{"compound": "LiCoO2", "space_group": "Fd-3m", "method": "DFT-r2SCAN", "enthalpy of formation [eV per atom]": -1.75, "experiment": "LiCoO2 (R-3m): formation enthalpy -678.1 kJ/mol (powder, 298 K, high-temperature oxide melt drop solution calorimetry)"}
{"compound": "LiPbF3", "space_group": "R-3", "method": "rev-vdW-DF2", "V/N [A^3/atom]": 13.9}
{"compound": "K2NaMnF6", "space_group": "I4/m", "method": "r2SCAN+U", "enthalpy of formation [eV per atom]": -3.02}
{"compound": "LaRuSbO6", "space_group": "P312", "method": "DFT-r2SCAN", "highest magnetic moment on any atom [μB]": 1.15}
{"compound": "LiMnO2", "space_group": "P2_1/c", "method": "DFT-HSE06", "theoretical minimum direct band gap [eV]": 3.15}
{"compound": "Mg2InSn2N5", "space_group": "Cm", "method": "the learned potential PET-MAD, at its own relaxed structure and not DFT's", "volume after relaxation with a machine learning potential [A^3/atom]": 11.46, "formation energy ΔE_f with structures relaxed and evaluated by a machine-learned interatomic potential [eV per atom]": -0.310, "machine-learned force field energy above the hull of competing phases at MLFF-optimised geometries [meV atom⁻¹]": 110}
{"compound": "Na4Cu4Se3S", "space_group": "P6_3/mmc", "method": "DD-r2SCANH with spin-orbit coupling", "offset of the lowest direct gap above the band gap computed with DD-r²SCANH [eV]": 0.00}
{"compound": "CrB3O6", "space_group": "Fdd2", "method": "DFT-PBE", "ρ [g cm⁻³]": 3.48, "energy relative to competing phases [meV atom⁻¹]": 124, "cohesive energy (E_coh) [eV per atom]": 6.31}
{"compound": "Fe3(PO4)2Cl3", "space_group": "P-1", "method": "r2SCAN+U", "highest magnetic moment on any atom [μB]": 3.82, "μ_0M [T]": 0.00, "energy of the lowest non-ferromagnetic order relative to the ferromagnetic state [meV per magnetic atom]": -17}
{"compound": "ScAcS3", "space_group": "Pnma", "method": "r2SCAN+rVV10", "enthalpy of formation [eV per atom]": -2.45}
{"compound": "Ta2H", "space_group": "P4_2", "method": "DFT-r2SCAN", "net spin moment [μ_B/atom]": 0.00}
{"compound": "NdCrO3", "space_group": "Pnma", "method": "r2SCAN+U", "remark": "4f moments left out", "highest magnetic moment on any atom [μB]": 2.38, "μ_0M [T]": 0.00, "energy of the lowest non-ferromagnetic order relative to the ferromagnetic state [meV per magnetic atom]": -46, "experiment": "ordered moment 2.6 μB (orthorhombic perovskite, for Cr, neutron diffraction)"}
{"compound": "Fe4O5", "space_group": "C2/m", "method": "r2SCAN+U", "ρ [g cm⁻³]": 5.17, "energy relative to competing phases [meV atom⁻¹]": 47}
{"compound": "ThSbAs", "space_group": "P4/nmm", "method": "DFT-PBE", "enthalpy of formation [eV per atom]": -0.99}
{"compound": "Nb3Br7", "space_group": "I4/mmm", "method": "r2SCAN+D4", "ρ [g cm⁻³]": 4.81, "energy relative to competing phases [meV atom⁻¹]": 30}
{"compound": "LaTi(BO3)2", "space_group": "R-3", "method": "DFT-r2SCAN", "theoretical minimum direct band gap [eV]": 0.97}
{"compound": "Mn3ScO6", "space_group": "P1", "method": "r2SCAN+U+rVV10", "net spin moment [μ_B/atom]": 0.00}
{"compound": "NaCuF4", "space_group": "P2_1", "method": "r2SCAN+rVV10", "net spin moment [μ_B/atom]": 0.00}
{"compound": "Ca2TiTcO6", "space_group": "P21/c", "method": "DFT-r2SCAN", "V/N [A^3/atom]": 11.4}
{"compound": "BaVNiAs2", "space_group": "P4/nmm", "method": "DFT-r2SCAN", "enthalpy of formation [eV per atom]": -0.81}
{"compound": "HoCo2Ge2", "space_group": "I4/mmm", "method": "DFT-PBE", "bulk elastic modulus [GPa]": 132}
{"compound": "NaYMn2O6", "space_group": "Pmc2_1", "method": "DFT-r2SCAN", "highest magnetic moment on any atom [μB]": 2.33, "μ_0M [T]": 0.00, "energy of the lowest non-ferromagnetic order relative to the ferromagnetic state [meV per magnetic atom]": -46}
{"compound": "CrN", "space_group": "P63/mmc", "method": "DFT-PBE", "highest magnetic moment on any atom [μB]": 0.75, "μ_0M [T]": 0.00, "Fermi-level spin polarization magnitude [%]": 0.0, "energy of the lowest non-ferromagnetic order relative to the ferromagnetic state [meV per magnetic atom]": -9, "experiment": "CrN (phase not stated): ordered moment 2.36 μB (for Cr, 4.2 K, low-temperature distorted phase, neutron diffraction)"}
{"compound": "ReCoOsIr5", "space_group": "P4/nmm", "method": "DFT-r2SCAN", "enthalpy of formation [eV per atom]": -0.03}